Simulation summary

Formula, Symmetry, Case, Functional, Remark, Result, lab value
zirconium dialuminide, "P6/mmm, no. 191", under uniaxial strain of -3% in the [11̄00] direction, DFT-r2SCAN, -, atomic volume 17.7 Å3/atom, -
Sr2Pd2Ag, Immm, +1.5% shear strain between [010] and [100], DFT-r2SCAN, -, N(E) within ~0.2 eV of EF 0.307 states/eV per atom; strain energy per atom 0.598 meV atom⁻¹; shear stress τ 0.524 GPa, -
KBeP, "P6̄m2, no. 187", -, vdW-DF2, -, θD from elastic constants 481.4 K, -
TaMnIr2, P4/mmm, -, DFT-HSE06, doubtful: it relaxed to a cell whose proportions differ from the given one's by over 8%, N(E) within ~0.4 eV of EF 0.301 states/eV per atom; spin polarization near the Fermi level -62.28 %; maximum local spin moment 4.118 μB, -
Ga4Te3Se, P3m1, -, DFT (LDA), without LO-TO splitting, top zone-centre optical mode 297 cm^-1, -
Mg2CrSO8, Amm2, -, evGW0@r2SCAN, -, theoretical E_gap 5.87 eV, -
Mg₂CdZnTe₄, "P4̄m2, no. 115", "+3% (110) biaxial strain, out-of-plane dimension fixed", WC, -, strain energy per atom 15.40 meV atom⁻¹; avg. in-plane stress (+ = tension) 2.326 GPa, -
In2STe2, Imm2, -, PET-OMAD-S (machine-learned potential), -, E_form -0.34 eV atom⁻¹, -
HfPd2Cu, P4/mmm, -, DFT-PBEsol, without LO-TO splitting, top zone-centre optical mode 198 cm^-1, -
copper(II) selenite, "P1̄, no. 2", -, LDA+U, not the ground state, magnetic moment per atom 0.20 μB/atom, "CuSeO3 (Pnma): saturation moment per atom 0.16 μB (powder, SQUID magnetometry in 1 T)"
ordered Sn₀.₅Ge₀.₅Se₂, "I4̄, no. 82", -, DFT-r2SCAN, -, E_form -0.35 eV atom⁻¹, -
Mo₂Ru₄IrAl, "R3̄m, no. 166", -, MACE-MPA-0 (machine-learned potential), -, compression modulus 318 GPa, -
Tl2CdZnF6, P4/mmm, -, DFT-r2SCAN, -, E_form -2.29 eV atom⁻¹, -
Pb5SnS5Te, P3m1, -, TM, -, N(E) within ~0.4 eV of EF 0.083 states/eV per atom, -
ScPtZn₂, "Fm3̄m, no. 225", -, DFT-PBEsol, -, E_form -0.69 eV atom⁻¹, -
Cu₃InAl₂, "P4/mmm, no. 123", -, DFT-r2SCAN, -, E_form -0.06 eV atom⁻¹, -